Computed values

[r2SCAN+rVV10] intermetallic ScWOs in No. 63: atomic volume = 17.2 Å³ per atom
[DFT-r2SCAN] ScRuGa3 in Pm-3m, neutral Ga vacancy: M_tot(with vacancy) − M_tot(pristine) = 0.00 μB
[DFT-r2SCAN] intermetallic Ta5Ga3 (101) in No. 140: work function = 4.26 eV
[DFT-r2SCAN] Sc3InN2 in P63/mmc, interstitial B: Eb of one added B atom = -1.77 eV, relaxation volume Ω_rel of an interstitial boron atom = 4.6 Å³, net cell magnetic moment change ΔM for one added B atom = 0.00 μB
[DFT-r2SCAN] Gd2BeSi3 in Fmmm, (111) surface (remark: on (111), next to Be, Gd and Si): r2SCAN dissociative adsorption energy of H2 (adjacent fragments) = -0.75 eV
[r2SCAN+rVV10] ZnMoTeO6 in No. 18: heat of formation = -1.71 eV atom⁻¹
[DFT-HSE06] BiSc23Al40O96 (bismuth scandium aluminum oxide) in No. 21: theoretical band gap Eg = 4.71 eV
[DFT-r2SCAN] Ir2In3 in P-3m1: shear modulus G = 54 GPa, Young modulus = 144 GPa
[G₀W₀@r2SCAN (with r2SCAN's spin-orbit coupling added)] YSb3Te6 in No. 11: theoretical G0W0+SOC direct band gap = 0.77 eV, theoretical energy of the minimum direct gap above Eg in G₀W₀ with SO coupling = 0.15 eV
[DFT-HSE06] BaAg2SiS4 in No. 121: theoretical minimum vertical gap between the valence and conduction bands = 2.58 eV, theoretical band-gap energy (incl. SOC) = 2.02 eV [observed: smallest direct gap = 2.7 eV (powder, diffuse reflectance), band gap = 2.32 eV (powder, diffuse reflectance)]
[r2SCAN+rVV10] β-gallium(III) selenide (010) in No. 9: electron affinity (semilocal DFT) = 4.13 eV, ionization energy (IE) calculated with a semilocal XC functional = 5.57 eV
[r2SCAN+rVV10] Sr2SiS4 in P21/m: elongation ratio of the Wulff shape = 1.176, flatness of the crystal's equilibrium form = 1.07, fractional area of the dominant set of symmetry-equivalent faces on the Wulff polyhedron = 42 %, Wulff-shape surface energy Σγ_hkl A_hkl/ΣA_hkl = 0.48 J m-2, E_form (5 nm NP) = -1.741 eV atom⁻¹, sphericity (Wulff construction) = 0.87
[DFT-r2SCAN] calcite-type gallium borate: atomic volume = 8.6 Å³ per atom [observed: volume = 8.53 Å³/atom (100 K, diffraction)]
[DFT-r2SCAN] rubidium zinc phosphate (RbZnPO4) in No. 4, (10-1)-oriented surface: surface energy per unit area = 0.49 J m-2
[DFT-PBEsol] HoTcAl in Imma: crystal density = 8.86 g/cm^3, E_compound − E_competing phases = -5 meV per atom, N(EF) = 0.65 per eV per atom
[HSE06+D3] (NSF3)15(NSeF3) in No. 8: atomic volume = 15.8 Å³ per atom